DFT results

1. perovskite BaZrS3 [Pnma], (100) surface, 10.8 Å film: hybrid DFT (HSE06) IP 6.34 eV
2. Ba2ZrHfO6 [P4/mmm]: rSCAN (remark: doubtful) hole effective mass (harmonic mean over directions) 1.230 m₀
3. AuInTe2 [P3m1], Cd_In, on 1 of 9 sublattice sites: vdW-DF2 (remark: doubtful: it includes the strain energy of another functional's geometry) substitutional energy -0.39 eV
4. monoclinic HfO2, N_O (3-fold site), N doping level: 12.5%: DFT (PBEsol) total spin magnetic moment of the cell 1 μB
5. NiAs-type CrSb [P63/mmc], (11-20) surface, 8.0 Å film: DFT (PBE) density of states within about 0.4 eV of the Fermi energy 0.608 states/eV per atom, near-EF spin polarization 43.72 %, largest local magnetic moment (spin contribution) 3.238 μB
6. Sb4SeS3Te2 [Pm]: PET-MAD-S 1.6+D3(BJ) (machine-learned potential) enthalpy of formation -0.20 eV atom⁻¹
7. Co2AgCu(010) surface [Cm], 3.9 Å slab: DFT (PBEsol) net magnetic moment μ 0.91 μB per atom
8. rhombohedral Sb2Se3 [R-3m], 2D slab, 1-layer: hybrid DFT (HSE06) calculated Eg^dir 1.223 eV; vs measured: bulk Sb2Se3 (phase not stated): smallest direct gap = 1.17 eV (polycrystal, stoichiometric)
9. GeSiN2O(100) surface [P2_1], 9.6 Å slab: DFT (PBEsol) IP 6.82 eV
10. 6H-ZnS(10-10) surface, 7.8 Å slab: HSE06@PBE CBM depth below vacuum 3.88 eV; vs measured: ZnS (cubic, F-43m): electron affinity = 3.9 eV (298 K)
11. InGaN2 [I-42d], Cd substituting for Ga, 1 in 8: DFT (PBEsol) calculated energy of the lowest unoccupied state relative to the highest occupied state 0.000 eV
12. TiNbO4(100) surface [Cmmm], 6.7 Å slab: DFT (PBE) specific surface energy 0.46 J/m2
13. InScAl2O6 [P21/c], (010) surface, 5.1 Å film: PBE0 calculated band gap Eg 4.51 eV
14. ScInGa2O6 [P-3m1], (10-10) surface, 5.7 Å film: DFT (PBE) (remark: doubtful: it includes the strain energy of another functional's geometry) specific surface energy 0.71 J/m2
15. Hf3Si2 [P4/mbm], neutral V_Si, supercell of 30 atoms: DFT (r2SCAN) average displacement of first-nearest-neighbor atoms away from the defect site 0.001 angstrom, largest displacement magnitude among host-lattice atoms 0.034 angstrom
16. Hf3ZrTi2N6 [P2/m], neutral Zr_Hf (site 1 of 2), relative to the pure elements, supercell of 24 atoms: PET-OMAD-S (machine-learned potential) ΔEf -0.07 eV
17. AlGa2B3N3P3 [P-62m]: DFT-LDA maximum zone-centre phonon frequency ω_max of the modelled cell 1001 cm^-1, enthalpy of mixing ΔH_mix from the P-6m2 end members AlBNP and GaBNP -1.600 meV per atom
18. ScAgP2S6 [P-31c], 2D slab, 1-layer: DFT (r2SCAN) conduction-band effective mass 6.10 m₀
19. Pb2Ge2S3Te3 [Cm]: DFT (r2SCAN) density of states within about 0.4 eV of the Fermi energy 0.379 states/eV per atom
20. MgTaN2(110) surface [P4/mmm], 8.7 Å slab: DFT (r2SCAN) average nearest-neighbor distance 2.112 angstrom, film thickness (nucleus to nucleus) 6.679 angstrom, shortest interatomic distance d_min 2.062 angstrom
21. Ge3SSeTe(010) surface [Cm], 4.0 Å slab: DFT-LDA IP 4.99 eV
22. W2Te3S [Cm], 2D slab, 1-layer: rev-vdW-DF2 calculated band gap Eg 1.14 eV
23. NaAgO(110) surface [F-43m], 3.9 Å slab: DFT (PBEsol) CBM depth below vacuum 4.02 eV
24. In3Al5Sb8 [Pm]: BLYP calculated largest eigenvalue gap in the neighborhood of the Fermi level 0.686 eV, calculated energy of the lowest unoccupied state relative to the highest occupied state 0.686 eV
25. WMo [Pmm2]: PET-OMAD-S (machine-learned potential) enthalpy of formation 0.00 eV atom⁻¹
26. MnFeCo2 [Imm2]: MEAM (force field) compression modulus 192 GPa
27. Al3InSb3As [R3m]: MACE-MPA-0 (machine-learned potential) Voigt–Reuss–Hill shear modulus 23.71 GPa, modulus of elasticity (Hill average) 61.62 GPa, maximum zone-centre phonon frequency ω_max of the modelled cell 295.1 cm^-1, enthalpy of mixing ΔH_mix from the P-43m end members In4Sb3As and Al4Sb3As 8.629 meV per atom, ν (Hill average) 0.299, calculated Vickers hardness (empirical relation) 3.580 GPa
28. AlGaP2 [P-4m2]: DFT-LDA atomic volume 19.9 A^3/atom
29. Cs2Tl2Cl3F3 [R3m], neutral V_Tl (site 2 of 2), supercell of 30 atoms: DFT (PBE) (remark: doubtful: the moment doesn't fit the electron count, so bands are partly filled on this k-mesh) total spin magnetic moment of the cell 0.778 μB, largest local magnetic moment (spin contribution) 0.163 μB
30. ZrTe2 [P-3m1], sheet, 2 layers: DFT-LDA cleavage energy Ecl 0.37 J/m2
31. PtNiGe [Pmmn]: DFT (PBE) density of states within about 0.4 eV of the Fermi energy 0.504 states/eV per atom
32. InGaS3(110) surface [C2/m], 11.0 Å slab: hybrid DFT (HSE06) calculated band gap Eg 1.09 eV; vs measured: bulk InGaS3 (P61): band gap = 2.73 eV (imaging spectroscopic ellipsometry)